First-principles data

## GaInPAs in I212121, No. 24, ε = -1.5% along [010], all other strain components zero
DFT (PBEsol) results
mean distance to the nearest neighbour: 2.431 Å
shortest distance from Ga to its first shell of neighbours: 2.372 Å
longest distance from Ga to its first shell of neighbours: 2.461 Å

## rock-salt NbC in Fm-3m
DFT (PBEsol) results
bulk modulus: 323 GPa
expt.: bulk modulus 300 GPa (room-temperature experiment of Brown et al. 1966)

## H4MgZnO4 in C2/m, No. 12
HSE06@PBE results
calculated smallest direct gap: 5.406 eV

## CoIr2Si6 in P-3m1
DFT (PBE) results
density: 7.676 g/cm³
mean distance to the nearest neighbour: 2.384 Å
lattice constant a: 3.953 Å
lattice constant c: 9.779 Å
mean distance from the Ir site to its 8 nearest neighbours: 2.466 Å